Simulation summary

Calculations on LiO4I (I4_1/a) with PBE yield an isotropic shear modulus μ (Hill approximation) of 9.65 GPa, an E_VRH of 23.66 GPa, a stiffness matrix element C11 of 49.30 GPa, a stiffness matrix element C12 of 27.30 GPa and a stiffness matrix element C13 of 11.61 GPa.

Experimentally, unstrained Si (4-layer polytype, P63/mmc) has a highest zone-centre phonon of 516 cm⁻¹ (powder, Raman at room temperature). Calculations on hexagonal diamond Si (ε_biax = +3.6% in the (0001) plane) with r²SCAN (remark: without LO-TO splitting) yield a highest-frequency Γ mode without LO–TO splitting of 498 cm-1.

Measurements on unstrained ZnGeN2 (Pna21) find a band gap of 3.4 eV (photoluminescence). With r²SCAN, we obtain for β-NaFeO2-type ZnGeN2 (ε_biax = +4.5% in the (001) plane) a calculated E_g (direct) of 1.711 eV.

With PBEsol0, we obtain for ordered Ca0.5Sr0.5TiO3 (Pmm2) a calculated E_g (direct) of 4.644 eV.

In experiments on Sn (β (white, body-centred tetragonal), I41/amd), the density is 7.29 g/cm³. Calculations on BC8 Sn with PBEsol yield a theoretical density of 6.284 g/cm3, a mean distance to the closest neighbouring atom of 2.850 Å, a unit-cell parameter a of 7.947 Å and an average Sn-site bond length (4 nearest neighbors) of 2.851 Å.

With PBE, we obtain for TiSi2O6 (C222) ([010] axis strained by -2.4%, remaining dimensions unchanged) a mean distance to the closest neighbouring atom of 1.642 Å, a d_min(Ti–first shell) of 1.804 Å and a largest Ti–ligand distance in the first coordination shell of 1.804 Å.

With HSEsol, we obtain for NbVSe4 (P2_1/c) (antiferromagnetic order between adjacent (001) planes) a net magnetic moment μ of 0.01 μB/atom.

With WC, we obtain for SnInAu2Ni (P3m1) a density of states within about 0.2 eV of the Fermi energy of 0.429 states/eV per atom.

With r²SCAN, we obtain for Sr2ScTaO6 (P4/mmm) (remark: doubtful) a reciprocal of the direction-averaged inverse hole effective mass of 1.466 m_0.

Calculations on MnCdTe2 (R-3m) with PBEsol yield a net magnetic moment μ of 0.00 μB/atom.

Calculations on SnNiN2 (P3m1) with BLYP yield a formation enthalpy of 0.53 eV per atom.

Calculations on ordered Cs0.5K0.5GeBr3 (Pm) with r²SCAN+D3(BJ) yield a V/N of 35.0 Å^3/atom.

When AlSb (F-43m) is measured, the smallest direct gap is 2.32 eV (zincblende, 77 K, optical). Calculations on zinc-blende AlSb with PBE+D3(BJ) yield a calculated E_g (direct) of 1.528 eV.

With SevenNet-l3i5 (machine-learned potential), we obtain for PbSi5Ge6 (P3m1) (+2% uniaxial strain along [0001]) a V/N of 23.8 Å^3/atom.

With r²SCAN, we obtain for B3V3N8 (P-6) (-3% uniaxial strain along [1-100]) a lattice parameter c of 2.877 Å, a theoretical density of 3.676 g/cm3, a mean distance to the closest neighbouring atom of 1.624 Å, a d_min(V–first shell) of 1.742 Å, a largest V–ligand distance in the first coordination shell of 1.848 Å and an average strain perpendicular to the loading direction of 1.055 %.

Calculations on CuPt-ordered In0.5Ga0.5Sb (R3m) (pressure: 6 GPa) with BLYP yield a V/N of 31.2 Å^3/atom.

Calculations on GeBi2Se2Te2 (Pmm2) with PBE yield a V/N of 32.8 Å^3/atom.

Calculations on IrPS (Pmn2_1) with PBE yield a calculated E_g of 1.20 eV.

With PBE, we obtain for CuBa2S3 (P-6) (pressure: 6 GPa) a net magnetic moment μ of 0.15 μB/atom.

Calculations on ScRh6C2Se2 (Pm) with rSCAN (remark: doubtful: it includes the strain energy of another functional's geometry) yield a formation enthalpy of -0.18 eV per atom.

With PET-OMat-S (machine-learned potential), we obtain for Al5Ga3N3As5 (Cm) an isotropic shear modulus μ (Hill approximation) of 40.35 GPa, an E_VRH of 102.8 GPa, a Hill-averaged Poisson ratio of 0.273, an aggregate compressional wave velocity V_P of 5.578 km/s, a transverse elastic wave velocity in the polycrystal of 3.116 km/s and a Debye temperature derived from elastic moduli of 387.1 K.

With WC, we obtain for WMoSi4 (Cmme) (-2% biaxial strain in the (010) plane) a calculated E_g of 0.00 eV.

With r²SCAN, we obtain for a two-dimensional crystal of Sn3ZrS8 (uniaxial strain of -0.75% in the sheet plane, transverse to the shortest primitive vector) an electron affinity χ of 5.86 eV.

With PBEsol, we obtain for Al5CuNi3Rh (P4mm) a formation enthalpy of -0.67 eV per atom.

With PET-OMAD-S+D3(BJ) (machine-learned potential), we obtain for CuLiS2 (Pnnm) (ε_biax = -4.5% in the (010) plane) a V/N of 13.8 Å^3/atom.

Calculations on SnHfO4 (P2_1/c) with PBEsol (remark: doubtful: it includes the strain energy of another functional's geometry) yield an E − E(P-4m2) of -41.89 meV/atom.

Calculations on AlCu3Co2 (Fd-3m) with PBE yield a V/N of 12.5 Å^3/atom.

With PBE, we obtain for InZr2S3 (P-3m1) a formation enthalpy of -1.26 eV per atom.

Calculations on Ta2ZrC3 (P-3m1) with rev-vdW-DF2 (remark: doubtful: it includes the strain energy of another functional's geometry) yield a formation enthalpy of -0.82 eV per atom.

Calculations on a two-dimensional crystal of WS2 (ε = +1% along the shortest lattice translation, zero transverse strain) with HSE06 yield an IP of 6.09 eV.

With PBEsol, we obtain for AlInO3 (P6_3/mmc) (-1% uniaxial strain parallel to [0001]) a calculated E_g (direct) of 2.625 eV.

With MACE-MPA-0 (machine-learned potential), we obtain for AlZnScO4 (R3m) a formation enthalpy of -2.88 eV per atom.